Computed values

Compound & Space group & System & measured & Functional & Remark & Result \\
\hline
SiN$_2$ & Pa-3, No. 205 & chromium on the silicon site, 1/16 substitution & - & r2SCAN+rVV10 & - & net spin moment of the cell 2 μB; largest spin moment on one atom 1.925 μB \\
Mg$_3$V$_2$O$_8$ & Cmce, No. 64 & bismuth on the magnesium site (site 2 of 2), 1/6 substitution & - & r2SCAN+D3(BJ) & - & substitution energy 6.0 eV \\
zircon-type LuVO$_4$ & I4$_1$/amd, No. 141 & tungsten on the lutetium site, W doping level: 16.7% & undoped LuVO4 (I41/amd): band gap 3.79 eV (normal-incidence reflectance maximum) & HSE06 & doubtful & calculated widest gap near the Fermi level 2.072 eV \\
CdSe & - & thin (10-10)-oriented layer, around 11 angstroms thick, outermost selenium swapped out for sulfur & - & HSE06@PBE & - & electron affinity 4.4 eV \\
(100) Zr$_3$Se$_2$ surface & I4/mmm, No. 139 & 7.3 Å thick & - & r2SCAN+SOC & doubtful: it includes the strain energy of another functional's geometry & surface energy 1.6 J/m² \\
Ru3PtNi2 & Pmma & (100) surface, 7.4 Å film & - & PBEsol & - & work function 5.2 eV \\
Sr$_3$MnN$_3$ & P6$_3$/m, No. 176 & - & - & WC & - & density of states within about 0.4 eV of the Fermi level 0.460 states/eV per atom; spin polarisation near the Fermi level 56.13 %; largest spin moment on one atom 1.155 μB \\
NaY$_2$AgSe$_4$ & P2/m, No. 10 & magnesium on the silver site, 1/4 substitution & - & r²SCAN & - & lattice constant a 7.115 Å; lattice constant b 4.111 Å; lattice constant c 7.098 Å; mean distance from the doped site to its 6 nearest neighbours 2.835 Å; change in volume per atom -1.456 % \\
MgPtPd$_2$ & P4/mmm, No. 123 & zinc on the palladium site, 1/16 substitution & - & PBEsol & - & density of states within about 0.4 eV of the Fermi level 0.760 states/eV per atom \\
Ti$_2$InN MAX phase & - & palladium on the indium site, 1/8 substitution & - & PBEsol & - & density of states within about 0.4 eV of the Fermi level 0.512 states/eV per atom \\
(100) Pd$_7$In surface & I4/mmm, No. 139 & 9.8 Å thick & - & r²SCAN & - & surface energy 1.6 J/m² \\
Zn₃SSeTe(100) slab & Imm2 & 4.0 Å thick layer & - & PBEsol & - & ionization potential 5.2 eV \\
AuAg$_3$In$_2$ & P3m1, No. 156 & - & - & r²SCAN & - & lattice constant a 3.049 Å; lattice constant c 29.38 Å \\
kesterite Cu$_2$ZnSnSe$_4$ & - & sodium on the copper site (site 2 of 2), 1/10 substitution & undoped Cu2ZnSnSe4 (I-4): band gap 1.0 eV & HSE06 & - & calculated widest gap near the Fermi level 0.985 eV; calculated gap between filled and empty levels 0.985 eV \\
HfPdCu & - & thin (110)-oriented layer, with a thickness of about 7 Å & - & PBEsol & - & density of states within about 0.2 eV of the Fermi level 0.637 states/eV per atom \\
CrP$_4$ & - & thin (001)-oriented layer, around 11 angstroms thick, outermost phosphorus swapped out for arsenic & - & r²SCAN & doubtful & net moment 0.2 μB per atom \\
CoPt$_3$ & Pm-3m, No. 221 & gallium on the platinum site, 1/24 substitution & - & r²SCAN & doubtful & net spin moment of the cell 23.58 μB \\
TaWS$_2$Se$_2$ & Pm, No. 6 & bromine on the selenium site (site 1 of 4), 1/8 substitution & - & MS1 & - & density of states within about 0.4 eV of the Fermi level 0.338 states/eV per atom \\
ScGeSe & P4/nmm & - & - & PBEsol & - & density of states within about 0.4 eV of the Fermi level 0.409 states/eV per atom; shear modulus (Hill average) 55.41 GPa; Young's modulus (Hill average) 136.9 GPa; elastic constant C11 178.7 GPa; elastic constant C12 59.14 GPa; elastic constant C13 43.41 GPa \\
(100) Zn$_5$SSe$_2$Te$_2$ surface & I-4m2, No. 119 & 4.1 Å thick & - & LDA & - & electron affinity 3.5 eV \\
(110) CsNaMgO$_2$ surface & C2/c, No. 15 & 10.0 Å thick & - & LDA & - & electron affinity 1.1 eV \\
La2CuZn4Ga3 & P-4m2 & neutral Ga vacancy (5-fold site), 30-atom cell & - & PBEsol & - & density of states within about 0.4 eV of the Fermi level 0.533 states/eV per atom \\
V$_7$Ir & I4/mmm, No. 139 & - & - & HSE06 & - & density of states within about 0.4 eV of the Fermi level 0.742 states/eV per atom \\
(10-10) MgZn$_2$O$_3$ surface & P-3m1, No. 164 & 10.4 Å thick & - & LDA & doubtful: it includes the strain energy of another functional's geometry & surface energy 2.6 J/m² \\